Computed values

HSE06 hybrid DFT run on chalcopyrite AlInAs2 finished: theoretical minimum vertical gap between the valence and conduction bands = 1.57 eV, theoretical SOC-corrected band gap = 1.47 eV
r2SCAN meta-GGA run on Fe3Ni9Zn2P7 (P-6) finished: E_f = -0.38 eV atom⁻¹
r2SCAN+rVV10 run on Cd3B2S6 (R-3, no. 148) finished: magnetic moment = 0.00 μB per atom
r2SCAN meta-GGA run on BiAgOs2Hf3 (I4/mmm, no. 139) finished: calculated density = 14.45 g/cm3, E_hull (compound itself excluded from the hull) = 56 meV/atom, cohesive energy = 6.26 eV atom⁻¹, Fermi-level density of states = 0.41 per eV per atom
DFT-LDA run on YPd4HgCd (Cmmm) finished: shear modulus μ = 58 GPa, E-modulus = 154 GPa
r2SCAN+U run on W3MnO12 (P-1, no. 2) finished: magnetic moment = 0.00 μB per atom
BEEF-vdW, on RPBE's structures run on Ti3TaN4 (Pm-3m), (100) surface, slab: large finished: ΔE_ads of H* (DFT, BEEF-vdW) = -0.30 eV
r2SCAN meta-GGA run on (11-22)-oriented V3FeN4 surface (P6_3/mmc, no. 194) finished: vacuum work function = 4.00 eV
r2SCAN+rVV10 run on InKTe2 (I4/mcm, no. 140) finished: volume = 33.9 Å³/atom; vs experiment: volume 33.78 Å³/atom (296 K, diffraction)
r2SCAN+rVV10 run on VAl2CuN4 (I-42m, no. 121) finished: shear modulus μ = 90 GPa, E-modulus = 235 GPa
r2SCAN+U run on perovskite CuSeO3 (Pnma) finished: E_f = -0.86 eV atom⁻¹; vs experiment: CuSeO3 (phase not stated): formation enthalpy -386.9 kJ/mol (single crystal, 298.15 K, solution calorimetry)
r2SCAN+rVV10 run on Zn3CdTe4 (I-42m, no. 121) finished: volume = 29.6 Å³/atom